With r2SCAN, we obtain for rhombohedral AlAs$_{2}$B$_{4}$P$_{3}$ [R3m, No. 160] a computed E$_{gap}$ of 0.50 eV.
With PET-OMAD-S (machine-learned potential), we obtain for monoclinic AuBr$_{2}$ClK$_{2}$Rb$_{2}$ [P2/m, No. 10] (+3.6% biaxial strain parallel to (001)) an average volume per atom of 37.9 Å³/atom.
With HSE06, we obtain for NbMo2Si3C6 [P3m1] (remark: doubtful: it includes the strain energy of another functional's geometry) a heat of formation of 0.10 eV per atom.
Calculations on SiGeO4 [I-4] with G0W0+BSE yield a median energy of optical excitations of 12.22 eV.
With PET-OMAD-S (machine-learned potential), we obtain for rock salt NY [Fm-3m, No. 225] (uniaxially strained by -1% along [001]) an average volume per atom of 14.2 Å³/atom. When unstrained NY (Fm-3m) is measured, the volume is 14.65 Å³/atom (diffraction).
With r2SCAN, we obtain for monoclinic Ge$_{5}$Rh$_{10}$Ti [Pm, No. 6] an average volume per atom of 14.1 Å³/atom.
With HSE06, we obtain for rhombohedral Ga$_{2}$O$_{6}$PtSr [R-3, No. 148] a computed direct band gap of 4.521 eV and a median energy of optical excitations of 9.571 eV.
With BEEF-vdW, we obtain for trigonal CaSn$_{2}$Te$_{3}$ [P-3m1, No. 164] ((0001) in-plane biaxial strain of +2%, no out-of-plane cell relaxation) a computed direct band gap of 0.780 eV.